B11 TiAg (P4/nmm) / vdW-DF2 / heat of formation -0.06 eV per atom [lab value: formation enthalpy -3.199 kJ/mol (powder, direct synthesis calorimetry)]